DFT results

[PET-MAD-S 1.6+D3(BJ) (machine-learned potential)] Rb5PCl2 in P4/mmm, tetragonal: C11 = 29.19 GPa, C12 = 0.87 GPa, C13 = 2.29 GPa, C33 = 12.76 GPa, C44 = -3.88 GPa
[DFT (PBEsol)] Ge2SSe3 in C2, monoclinic, +2.4% biaxial strain parallel to (001): theoretical band-gap energy = 1.53 eV
[DFT-LDA] Li2N2S3O3 in C2, +1% uniaxial strain along [100]: a = 9.300 Å, lattice constant b = 5.103 Å, c lattice constant = 6.204 Å, D_calc = 2.445 g/cm^3, average nearest-neighbor distance = 1.529 Å, distance from lithium to the closest atom in its first coordination shell = 1.989 Å
[DFT (PBEsol)] gamma-Si3N4 in Fd-3m, cubic: total (electronic + ionic) dielectric constant = 12.3; vs measured: Si3N4 (amorphous): static permittivity = 7 (low-frequency)
[r2SCAN meta-GGA] AuInSe2, sheet: theoretical band-gap energy = 0.00 eV
[PET-OMAD-S (machine-learned potential)] Si8C7Ge in Pm, monoclinic, -2.4% strain applied along the [001] axis: E(ε) − E(0) = 7.982 meV atom⁻¹, uniaxial stress (tension positive) = -9.570 GPa
[MACE-MPA-0 (machine-learned potential)] Al2PAs in R3m, rhombohedral: average volume per atom = 21.9 Å^3/atom
[PBE+D3] In3GaAl2N6 in Cm, monoclinic, (100)-plane biaxial strain: +2%, cell clamped out of plane: effective mass of electrons = 0.11 m0
[MACE-MPA-0+D3(BJ) (machine-learned potential)] Sr3ZrTi2O9 in Cmmm, orthorhombic, (001)-plane biaxial strain: -2.25%, cell clamped out of plane: E(ε) − E(0) = 18.57 meV atom⁻¹, average in-plane stress (tensile positive) = -10.97 GPa
[DFT (PBE)] Cd2SeTe in P3m1, trigonal: theoretical band-gap energy = 0.26 eV
[PET-OMat-S (machine-learned potential)] CuPt-ordered AlGaAs2: softest optical mode frequency at q = 0 (negative if unstable) = 64.83 cm⁻¹
[DFT (PBE)] ZnBi2O6 in P4_2/mnm, tetragonal: a = 4.939 Å, c lattice constant = 9.952 Å, D_calc = 7.925 g/cm^3, average nearest-neighbor distance = 2.118 Å; vs measured: a = 4.841, c = 9.751 Å (trirutile, X-ray diffraction)
[SCAN] Ta6C5 in C2/m, monoclinic: D(E) averaged from about 0.4 eV below to about 0.4 eV above EF = 0.307 states/eV per atom
[GFN1-xTB (tight binding)] GaB5P6 in Cm, monoclinic, +0.75% biaxial strain parallel to (001): E(ε) − E(0) = 1.530 meV atom⁻¹, average in-plane stress (tensile positive) = 2.361 GPa
[PBEsol+D3(BJ)] In2Ga2AlP5 in C2, monoclinic, C2 ordering (remark: doubtful: it includes the strain energy of another functional's geometry): relative energy E_rel (reference: Imm2 ordering) = -0.416 meV atom⁻¹
[PET-OMat-S (machine-learned potential)] rocksalt WN: total energy per atom referenced to the wurtzite (B4) structure = 381.4 meV atom⁻¹
[HSE06 hybrid DFT] rock-salt BaO in Fm-3m: theoretical minimum direct band gap = 3.364 eV; vs measured: smallest direct gap = 3.98 eV (NaCl type, single crystal, 2 K, direct gap at X point)
[MACE-MPA-0 (machine-learned potential)] In5GaN6 in Cm, -0.8% uniaxial strain along [001]: average volume per atom = 15.3 Å^3/atom
[rev-vdW-DF2] W2Mo2Se3Te5 in Pm: average volume per atom = 24.8 Å^3/atom
[SevenNet-0 (machine-learned potential)] CoAg2Cu in Pmm2, orthorhombic, under 3 GPa: average volume per atom = 14.6 Å^3/atom
[DFT (PBEsol)] CSi3O8 in P3m1, trigonal: effective mass of electrons = 0.61 m0
[rev-vdW-DF2] graphite (C) in P6_3/mmc, hexagonal: average volume per atom = 8.7 Å^3/atom; vs measured: volume = 8.82 Å³/atom (diffraction)
[DFT (PBEsol)] Zr2N2O in I4/mmm, at 3 GPa: ΔV/V = -1.857 %
[r2SCAN meta-GGA] Hg5Al3 in C2, monoclinic (remark: doubtful): D(E) averaged from about 0.2 eV below to about 0.2 eV above EF = 0.304 states/eV per atom